Computed values

Task: estimate the optB88-vdW result for cubic CdPd$_{2}$Ca (Fm-3m, cubic).
Answer: average volume per atom 19 Å³ per atom

Q: What does r2SCAN give for rhombohedral YAgS$_{2}$ (R-3m, rhombohedral)?
A: The average volume per atom is 21 Å³ per atom.

Task: estimate the CHGNet 0.3.0 (machine-learned potential) result for orthorhombic Mo$_{2}$W (Fmmm, orthorhombic) (+1% biaxial strain in the (100) plane).
Answer: average volume per atom 16 Å³ per atom

Q: What does r2SCAN give for cubic Fe$_{2}$Th (Fd-3m, cubic) (at 9 GPa)?
A: The average volume per atom is 16 Å³ per atom.
When Fe2Th (I4/mmm) at ambient pressure is measured, the volume is 26.69 Å³/atom (diffraction).

Task: estimate the rigid-ion Morse (force field) result for monoclinic Ge$_{3}$SiO$_{8}$ (P2, monoclinic).
Answer: average volume per atom 9 Å³ per atom

Task: estimate the r2SCAN result for rhombohedral bromide of Millon's base (R3m, rhombohedral) (at 2 GPa).
Answer: average volume per atom 23 Å³ per atom

Task: estimate the PET-OMat-S+D3(BJ) (machine-learned potential) result for Cu2ZnGeSe4 (I-4) (-2.25% biaxial strain in the (001) plane).
Answer: average volume per atom 21 Å³ per atom
As measured, unstrained Cu2ZnGeSe4 (I-42m) has a volume of 21.73 Å³/atom (diffraction).

Q: What does r2SCAN give for cubic Ni$_{2}$Zr (Fd-3m, cubic)?
A: The average volume per atom is 14 Å³ per atom.
In experiments on Ni2Zr (Fd-3m), the volume is 13.78 Å³/atom (diffraction).

Task: estimate the PBEsol result for EuYbMg4Bi4 (C2/m).
Answer: average volume per atom 29 Å³ per atom

Task: estimate the PBE result for orthorhombic B$_{5}$N$_{2}$As$_{3}$ (Imm2, orthorhombic).
Answer: average volume per atom 10 Å³ per atom

Q: What does PET-OMat-S (machine-learned potential) give for In3GaAlSb5 (P1) (P1 order with 47% unlike pairs)?
A: The average volume per atom is 34 Å³ per atom.

Q: What does LAK give for cubic MgGe$_{2}$TeO$_{6}$ (Fm-3m, cubic)?
A: The average volume per atom is 12 Å³ per atom.

Task: estimate the PBEsol result for rhombohedral SiGe$_{2}$C (R3m, rhombohedral).
Answer: average volume per atom 15 Å³ per atom

Task: estimate the SevenNet-l3i5 (machine-learned potential) result for cubic PtCo$_{2}$Ge (Fm-3m, cubic).
Answer: average volume per atom 13 Å³ per atom

Task: estimate the PET-OMat-S (machine-learned potential) result for orthorhombic Nb$_{3}$AsP$_{2}$ (Imm2, orthorhombic) (-2% uniaxial strain along [100]).
Answer: average volume per atom 17 Å³ per atom

Q: What does PBE give for AlB2-type magnesium diboride (P6/mmm, hexagonal)?
A: The average volume per atom is 10 Å³ per atom.
As measured, it has a volume of 9.68 Å³/atom (diffraction).

Task: estimate the GFN1-xTB (tight binding) result for AlP (R-3m) (at 12 GPa).
Answer: average volume per atom 20 Å³ per atom

Q: What does PBE give for La2TiScO6 (R-3)?
A: The average volume per atom is 13 Å³ per atom.

Task: estimate the MACE-MPA-0 (machine-learned potential) result for monoclinic InYB$_{2}$N$_{4}$ (Cm, monoclinic).
Answer: average volume per atom 13 Å³ per atom

Task: estimate the PBEsol result for rhombohedral Ta$_{2}$AgCuO$_{6}$ (R32, rhombohedral).
Answer: average volume per atom 11 Å³ per atom

Task: estimate the BLYP result for tetragonal ScMgS$_{2}$I (I-4m2, tetragonal) (+1.5% biaxial strain in the (001) plane).
Answer: average volume per atom 29 Å³ per atom

Q: What does PET-OMAD-S (machine-learned potential) give for monoclinic Hg$_{3}$CdSe$_{2}$Te$_{2}$ (Pm, monoclinic)?
A: The average volume per atom is 32 Å³ per atom.

Task: estimate the SevenNet-0 (machine-learned potential) result for tetragonal RuTiPb$_{2}$O$_{6}$ (I4/m, tetragonal) (+1.6% uniaxial strain along [001]).
Answer: average volume per atom 13 Å³ per atom

Q: What does PET-OMAD-S (machine-learned potential) give for tetragonal CuAl (P4/mmm, tetragonal) (+1% biaxial strain in the (110) plane) (remark: doubtful: it relaxed to a cell whose proportions differ from the given one's by over 8%)?
A: The average volume per atom is 13 Å³ per atom.
In the lab, unstrained CuAl (C2/m) shows a volume of 14.03 Å³/atom (diffraction).

Task: estimate the LAK result for cubic AgMgN (F-43m, cubic).
Answer: average volume per atom 14 Å³ per atom

Task: estimate the CHGNet 0.3.0 (machine-learned potential) result for rhombohedral indium gallium zinc oxide (R3m, rhombohedral) (-2% biaxial strain in the (0001) plane).
Answer: average volume per atom 12 Å³ per atom

Task: estimate the GFN1-xTB (tight binding) result for orthorhombic Ti$_{3}$CN$_{2}$ (Immm, orthorhombic) (-2.4% biaxial strain in the (010) plane).
Answer: average volume per atom 9 Å³ per atom

Task: estimate the PBE+D3(BJ) result for orthorhombic SbTaH$_{8}$ (Pmmm, orthorhombic).
Answer: average volume per atom 9 Å³ per atom

Q: What does PBE+D3(BJ) give for monoclinic Sn$_{2}$MgO$_{3}$ (P2$_{1}$/m, monoclinic)?
A: The average volume per atom is 17 Å³ per atom.

Task: estimate the PET-OMat-S (machine-learned potential) result for MnP-type NiSi (Pnma).
Answer: average volume per atom 12 Å³ per atom
Measurements on it find a volume of 12.09 Å³/atom (diffraction).

Task: estimate the PBE result for W3MoO12 (R-3) (+1% biaxial strain in the (11-20) plane).
Answer: average volume per atom 14 Å³ per atom

Q: What does r2SCAN give for WGeSi2O8 (Pmmm)?
A: The average volume per atom is 9 Å³ per atom.